GGA-PBEsol run on B5N4As in Imm2 (remark: without LO-TO splitting) finished: maximum zone-center phonon frequency (no LO-TO splitting) = 1087 1/cm
r²SCAN run on AlGaTe5 in I-4 (remark: without LO-TO splitting) finished: maximum zone-center phonon frequency (no LO-TO splitting) = 326 1/cm
HSEsol run on BNbO4 in I-4 (remark: without LO-TO splitting) finished: maximum zone-center phonon frequency (no LO-TO splitting) = 1169 1/cm
PET-MAD-S 1.6 (machine-learned potential) run on Nb-Mo compound NbMo3 in P42/mmc, #131 (remark: without LO-TO splitting) finished: maximum zone-center phonon frequency (no LO-TO splitting) = 291 1/cm
rVV10 run on AgHS in Aem2, #39, ε_biax = +1.5% in the (100) plane, all other strains zero (remark: without LO-TO splitting) finished: maximum zone-center phonon frequency (no LO-TO splitting) = 2413 1/cm
r²SCAN+D3(BJ)-ATM run on BaHSBr in P63mc, #186 (remark: without LO-TO splitting) finished: maximum zone-center phonon frequency (no LO-TO splitting) = 2713 1/cm
GGA-PBEsol run on copper tin antimonide (Cu2SnSb) in R-3m, #166 (remark: without LO-TO splitting) finished: maximum zone-center phonon frequency (no LO-TO splitting) = 166 1/cm
GGA-PBEsol run on Pt-Ru compound PtRu3 in Pm-3m, #221 (remark: without LO-TO splitting) finished: maximum zone-center phonon frequency (no LO-TO splitting) = 194 1/cm
HISS run on HfSiCSn in P3m1, #156, using the GeSiCSn cell parameters (remark: without LO-TO splitting) finished: maximum zone-center phonon frequency (no LO-TO splitting) = 669 1/cm
GGA-PBEsol run on ordered HgSe0.8Te0.2 in R3m, #160 (remark: without LO-TO splitting) finished: maximum zone-center phonon frequency (no LO-TO splitting) = 174 1/cm
GGA-PBEsol run on Ni-Cu-Zn compound NiCu2Zn in P4/mmm, #123 (remark: without LO-TO splitting) finished: maximum zone-center phonon frequency (no LO-TO splitting) = 262 1/cm
r²SCAN run on lutetium sulfide (LuS2) in C2/m, #12 (remark: without LO-TO splitting) finished: maximum zone-center phonon frequency (no LO-TO splitting) = 525 1/cm
GGA-PBEsol run on TaRu5Si4 in P4/mmm, at 4 GPa (remark: without LO-TO splitting) finished: maximum zone-center phonon frequency (no LO-TO splitting) = 468 1/cm
r²SCAN run on CaHfGeO5 in C2/c, #15, ε_biax = +3% in the (001) plane, all other strains zero (remark: without LO-TO splitting) finished: maximum zone-center phonon frequency (no LO-TO splitting) = 842 1/cm
PET-OMAD-S (machine-learned potential) run on La2Zn2PSbO2 in P4mm, +1.5% uniaxial strain along [100] (remark: without LO-TO splitting) finished: maximum zone-center phonon frequency (no LO-TO splitting) = 365 1/cm
r²SCAN run on zirconium titanium platinum silicide (ZrTi2Pt3Si3) in P3m1, #156, -1% isotropic strain within the (0001) plane (remark: without LO-TO splitting) finished: maximum zone-center phonon frequency (no LO-TO splitting) = 334 1/cm
GGA-PBEsol run on Nb10CoRh in C2/m, +3% biaxial strain in the (100) plane, other dimensions held (remark: without LO-TO splitting) finished: maximum zone-center phonon frequency (no LO-TO splitting) = 230 1/cm
GGA-PBEsol run on Ba2CN2BrI in Cm, #8, at 6 GPa (remark: without LO-TO splitting) finished: maximum zone-center phonon frequency (no LO-TO splitting) = 2039 1/cm
r²SCAN run on ordered Si0.5Ge0.5 in P3m1, #156 (remark: without LO-TO splitting) finished: maximum zone-center phonon frequency (no LO-TO splitting) = 470 1/cm; vs expt.: Si0.5Ge0.5 (diamond-type random alloy, Fd-3m): highest zone-centre phonon = 490 cm⁻¹ (film, 300 K, Raman scattering)
PET-MAD-S 1.6 (machine-learned potential) run on Ba-Sr-Mg compound Ba2SrMg in P4/mmm, #123 (remark: without LO-TO splitting) finished: maximum zone-center phonon frequency (no LO-TO splitting) = 149 1/cm
r²SCAN+D3(BJ) run on WSSe in P-6m2, #187, strained +3.6% in shear between [1-100] and [0001] (remark: without LO-TO splitting) finished: maximum zone-center phonon frequency (no LO-TO splitting) = 431 1/cm; vs expt.: WSSe (Janus 2H-type monolayer, P3m1): highest zone-centre phonon = 423 cm⁻¹ (monolayer, 10 K, Raman)
PET-OMAD-S (machine-learned potential) run on Ba2SrMg2As4 in C2/m (remark: without LO-TO splitting) finished: maximum zone-center phonon frequency (no LO-TO splitting) = 268 1/cm
GGA-PBEsol run on Hf-Ru-Cu compound Hf3Ru2Cu in P4/mmm, #123 (remark: without LO-TO splitting) finished: maximum zone-center phonon frequency (no LO-TO splitting) = 204 1/cm
r²SCAN run on HgCd2SSe2 in P3m1, #156 (remark: without LO-TO splitting) finished: maximum zone-center phonon frequency (no LO-TO splitting) = 215 1/cm